{"formula": "BiGeTe3", "sg": "R-3", "xc": "r²SCAN+D3(BJ)-ATM", "calculated lowest direct band-gap energy E_dir [eV]": 0.680}
{"formula": "Al2As2GaP", "sg": "I-4m2", "case": "+2% uniaxial strain along [001], other dimensions held", "xc": "DD-r²SCANH", "calculated lowest direct band-gap energy E_dir [eV]": 2.295}
{"formula": "tetragonal germanium dioxide", "xc": "AM05", "calculated lowest direct band-gap energy E_dir [eV]": 0.914, "experimental value": "band gap 4.6 eV (rutile, single crystal, spectroscopic ellipsometry)"}
{"formula": "InN6Sc4Y", "sg": "C2/m", "xc": "hybrid DFT (HSE06)", "calculated lowest direct band-gap energy E_dir [eV]": 2.533}
{"formula": "Ge2HfO8Ti", "sg": "Cmm2", "case": "on the lattice of HfSnGe2O8", "xc": "hybrid DFT (HSE06)", "calculated lowest direct band-gap energy E_dir [eV]": 3.449}
{"formula": "As4Be2GeSn", "sg": "I-4", "case": "+2% biaxial strain in the (001) plane", "xc": "DFT (r2SCAN)", "calculated lowest direct band-gap energy E_dir [eV]": 1.114}
{"formula": "BrIO2Y2", "sg": "P4mm", "case": "+4.5% shear strain between [110] and [001]", "xc": "r²SCAN+D3(BJ)", "calculated lowest direct band-gap energy E_dir [eV]": 4.259}
{"formula": "half-Heusler AsIrTi", "sg": "F-43m", "case": "-0.5% biaxial strain in the (001) plane", "xc": "hybrid DFT (HSE06)", "calculated lowest direct band-gap energy E_dir [eV]": 1.583}
{"formula": "BaCa3MgTe5", "sg": "Cm", "xc": "DFT (PBEsol)", "calculated lowest direct band-gap energy E_dir [eV]": 1.938}
{"formula": "AlLaSe2", "sg": "Pmn21", "xc": "TASK", "calculated lowest direct band-gap energy E_dir [eV]": 1.870}
{"formula": "NaAgF2", "sg": "P21/m", "case": "+2% uniaxial strain along [100], other dimensions held", "xc": "DFT (r2SCAN)", "calculated lowest direct band-gap energy E_dir [eV]": 1.822}
{"formula": "CdI2-type SiS2", "sg": "P-3m1", "case": "+1.5% biaxial strain in the (0001) plane", "xc": "DSH", "calculated lowest direct band-gap energy E_dir [eV]": 3.257}
{"formula": "chalcopyrite cadmium germanium phosphide", "xc": "hybrid DFT (HSE06)", "calculated lowest direct band-gap energy E_dir [eV]": 1.667, "experimental value": "band gap 1.72 eV (chalcopyrite, 298 K, direct)"}
{"formula": "Cl3GeH4N", "sg": "R3", "xc": "GW (G0W0 from HSE06)", "calculated lowest direct band-gap energy E_dir [eV]": 5.069}
{"formula": "Mg2KInS4", "sg": "I-42m", "case": "on the lattice of Mg2AgInS4", "xc": "DFT (r2SCAN)", "calculated lowest direct band-gap energy E_dir [eV]": 3.303}
{"formula": "Mo2S2Se4Sn", "sg": "P3m1", "xc": "PBEsol0", "calculated lowest direct band-gap energy E_dir [eV]": 2.214}